First-principles data

* CsCl-type IrAl: DFT (r2SCAN) heat of formation -1.04 eV per atom [measured: formation enthalpy = -185 kJ/mol, or -0.961 eV per atom (give or take 0.018, by direct synthesis calorimetry)]
* Cu8O7 in Cm: DFT (r2SCAN) heat of formation -0.64 eV per atom
* RbYS2 in R-3m: r2SCAN+rVV10 heat of formation -2.18 eV per atom
* CdGeAsP in I2_12_12_1: DFT (r2SCAN) heat of formation -0.15 eV per atom
* perovskite neodymium manganite: r2SCAN+U heat of formation -2.97 eV per atom
* Sr2TaN3 in C2/c: DFT (r2SCAN) heat of formation -1.36 eV per atom
* rubidium beryllium fluoroborate in R32: DFT (r2SCAN) heat of formation -3.04 eV per atom
* MoO2Br2 in Cc: r2SCAN+rVV10 heat of formation -1.42 eV per atom [measured: MoO2Br2 (phase not stated): formation enthalpy = -150.4 kcal/mol, or -1.304 eV/atom (298 K)]
* Ca3LaP3 in P2_13: DFT (r2SCAN) heat of formation -1.48 eV per atom
* PtGeSe in Pca21: DFT (r2SCAN) heat of formation -0.62 eV per atom
* Sr4Mn3O8Cl2 in I4/mmm: r2SCAN+U+rVV10 heat of formation -2.66 eV per atom
* HgV2(P2O7)2 in P-1: r2SCAN+U heat of formation -2.36 eV per atom
* Ruddlesden-Popper K3Mn2F7: r2SCAN+U heat of formation -3.02 eV per atom
* Cu2Mg11O13 in C2/m: DFT (r2SCAN) heat of formation -2.60 eV per atom
* rock-salt sodium bromide in Fm-3m: r2SCAN+rVV10 heat of formation -1.80 eV per atom [measured: formation enthalpy = -359.9 kJ/mol, or -1.865 eV/atom (298 K, thermochemical tables)]
* orthoferrite ytterbium ferrite in Pnma: r2SCAN+U heat of formation -2.63 eV per atom